When the Pt-Cu-Al compound Pt₂CuAl in P2/m (+2% [001] uniaxial strain) is calculated with GGA-PBEsol, the density of electronic states g(E) within roughly 0.2 eV on either side of the Fermi level is 0.498 states/eV per atom, the ⟨vF⟩ is 5.078 10⁵ m/s, the total energy per atom referenced to zero strain is 2.204 meV atom⁻¹ and the uniaxial stress (tension positive) is 2.812 GPa.
When SnZrSe₂Te₂ in Cm ((100) plane strained biaxially by -2.4%) is calculated with HSE06+D3(BJ), the density of electronic states g(E) within roughly 0.2 eV on either side of the Fermi level is 0.161 states/eV per atom.
We ran DFT-LDA on vanadium disilicide in Fm-3m and found that its net spin moment is 0.0 μB per atom.
When the Hf-Mo compound Hf₅Mo₂ in I4/mmm is calculated with HSE06 hybrid DFT, the computed band gap is 0.0 eV.
When the Cr-Rh-Ni compound CrRh₂Ni₉ in P4/mmm is calculated with OFR2, the net spin moment is 0.7 μB per atom.
When Al4NPAs2 in P-4m2 is calculated with r2SCAN meta-GGA, the elastic Debye temperature θD is 505.2 K.
When PdGa₂F₈ (palladium gallium fluoride) in C2/m (at p = 4 GPa) is calculated with SCAN0, the computed band gap is 4.0 eV.
When PtRe₂Se₂Te₄ in P-6m2 is calculated with mBEEF, the density of electronic states g(E) within roughly 0.2 eV on either side of the Fermi level is 0.783 states/eV per atom, the spin polarization near EF is 9.41 % and the maximum atom-resolved spin moment is 0.429 Bohr magnetons.
We ran GGA-PBEsol on the Sc-Fe-Al compound ScFeAl₂ in Cmcm ((001)-layered antiferromagnetic order) and found that its atomic volume is 16 A^3/atom.
We ran GGA-PBEsol on the Hf-Ta-Ru compound Hf₂TaRu in P4/mmm and found that its atomic volume is 18 A^3/atom.
We ran rSCAN on W₃MoGe₂Si₆ in Pm (+3% [010] uniaxial strain) and found that its density of electronic states g(E) within roughly 0.4 eV on either side of the Fermi level is 0.130 states/eV per atom.
We ran EAM (force field) on the Ti-Fe-Ni compound Ti₂FeNi₉ in P4/mmm and found that its G_VRH is 62.85 GPa, its polycrystalline Young's modulus (Hill) is 165.3 GPa, its C11 is 197.9 GPa, its C12 is 122.1 GPa, its C13 is 129.1 GPa and its C33 is 182.9 GPa.
We ran GGA-PBEsol on BaZrN₂ (barium zirconium nitride) in R-3m ((10-10) plane strained biaxially by -1.6%) and found that its ⟨vF⟩ is 3.003 10⁵ m/s, its total energy per atom referenced to zero strain is 9.355 meV atom⁻¹ and its average in-plane normal stress (+ tensile, − compressive) is -5.806 GPa.
When Cu₂InAlO₄ (copper indium aluminum oxide) in P2/m is calculated with r2SCAN+D4, the mh* (harmonic average over directions) is 1.181 m_e.
When Ba₃GeO in Pnma ([001], [100] shear strain component = +1.2%) is calculated with GW (G0W0@r2SCAN), the computed minimum direct band gap is 0.677 eV. As measured, Ba3GeO (Pnma) has an optical gap of 0.58 eV (at an unstated temperature, by diffuse reflectance, on a polycrystal).
When Ir₆Al₅Si (iridium aluminum silicide) in Cmmm is calculated with HSEsol, the atomic volume is 13 A^3/atom.